| Compound | Space group | System | observed | Theory | V/N [A^3/atom] |
|---|---|---|---|---|---|
| RaSrSeTe | R3m | - | - | SCAN | 38.6 |
| 10H-SiC | P3m1 | - | volume = 10.34 Å³/atom (diffraction) | PET-MAD-S 1.6 (machine-learned potential) | 10.4 |
| Ga₃AlSb₂As₂ | Fmm2 | - | - | TM | 25.5 |
| Ti₅Pt₃ | Cmmm | - | - | r2SCAN | 15.8 |
| HfCu₃S₄ | P4̄3m | - | - | AM05 | 20.7 |
| Mg4SeTe3 | I-42m | - | - | r2SCAN | 31.7 |
| Sn₂Si₂CGe₃ | Amm2 | - | - | HSE06 | 21.8 |
| Cd₂Al | P6̄2m | - | - | rev-vdW-DF2 | 21.1 |
| BaSrAuAs | F4̄3m | - | - | HSE06 | 29.9 |
| KAlSiO4 | I-4 | +1.2% biaxial strain in the (110) plane | unstrained KAlSiO4 (P63): volume = 14.32 Å³/atom (diffraction) | MACE-MPA-0 (machine-learned potential) | 16.3 |
| Rb₂AgIrCl₆ | P3̄m1 | - | - | r2SCAN | 28.6 |
| Zn2Y | Fd-3m | - | - | MS2 | 18.5 |
| InAl4P4Sb | R3m | -1.5% uniaxial strain along [11-20] | - | GAM | 23.2 |
| Cd₃HgS₃Te | Pc | - | - | Stillinger-Weber (force field) | 26.9 |
| SiGe | P-6m2 | - | - | PET-OMat-S (machine-learned potential) | 22.0 |
| Ga₃AlPSb₃ | Cm | +2% biaxial strain in the (010) plane | - | r2SCAN+D4 | 27.1 |
| LaSc2LuO6 | P3m1 | - | - | r2SCAN+D3(BJ) | 12.7 |
| TaVN₂ | Cmc2₁ | - | - | PET-OMat-S (machine-learned potential) | 9.9 |
| Mg₄ZnS₂Te₃ | R3m | - | - | PBEsol | 27.7 |
| MnCN2 | R-3m | - | - | r2SCAN | 11.4 |
| AgCuO₂ | Pmmm | - | AgCuO2 (R-3m): volume = 12.39 Å³/atom (diffraction) | PBEsol | 12.5 |
| Y₂In₂Se₃S₃ | P1 | - | - | PBEsol | 25.2 |
| ordered K₂Te₀.₅Se₀.₅ | P4/mmm | - | - | PBEsol | 40.5 |
| Ta2Nb4C3 | P3m1 | - | - | SevenNet-0 (machine-learned potential) | 14.2 |